* SrPbHfTiO<sub>6</sub> (Pmmm, No. 47): SevenNet-l3i5 (machine-learned potential) formation energy -2.8 eV/atom
* LuReNiAl (F-43m, No. 216), neutral Al vacancy, 32-atom cell: PBEsol mean outward shift of the defect site's first shell of neighbours -0.014 Å, largest shift of a host atom 0.041 Å
* BaPbLaPO<sub>6</sub> (F-43m, No. 216): revPBE (remark: doubtful) mean electron effective mass 0.50 m_e
* PbSn<sub>4</sub>Te<sub>5</sub>(110) surface (I4/mmm, No. 139), 6.4 Å film: HSE06 ionization energy 4.3 eV
* ε-Ti<sub>2</sub>N(100) surface, 9.9 Å film: PBE density of states within about 0.2 eV of the Fermi level 1.065 states/eV per atom
* In<sub>2</sub>GaAs<sub>2</sub>Sb (P3m1, No. 156): r²SCAN+D4 density of states within about 0.2 eV of the Fermi level 0.054 states/eV per atom
* CrCl3, sheet: WC largest spin moment on one atom 2.715 μB
* Ta2NbB2 (P4/mbm): PBEsol (remark: doubtful: it includes the strain energy of another functional's geometry) energy of mixing from Nb3B2 and Ta3B2 in the P4/mbm structure 3.116 meV/atom
* AgCuAl<sub>2</sub>(110) surface (P4mm, No. 99), 8.0 Å film: LDA density of states within about 0.2 eV of the Fermi level 0.372 states/eV per atom
* Zn2SiO4 (I-42d): PBEsol lattice constant a 7.033 Å, lattice constant c 6.437 Å, density 4.648 g/cm³, mean distance to the nearest neighbour 1.737 Å, shortest distance between two atoms 1.648 Å; vs experimental value: a = 7.007, c = 6.464 Å (diffraction structure refinement); Zn2SiO4 (willemite, R-3): density 3.9 g/cm³
* alpha-MoO<sub>3</sub>, two-dimensional (2D) nanosheet, 1 layer: PBE calculated band gap 1.7 eV; vs experimental value: bulk MoO3 (orthorhombic layer structure, Pbnm, Pnma): band gap 3.05 eV (298 K)
* C14 YOs<sub>2</sub>(10-10) surface (P6<sub>3</sub>/mmc, No. 194), 9.1 Å film: PBEsol density of states within about 0.2 eV of the Fermi level 1.273 states/eV per atom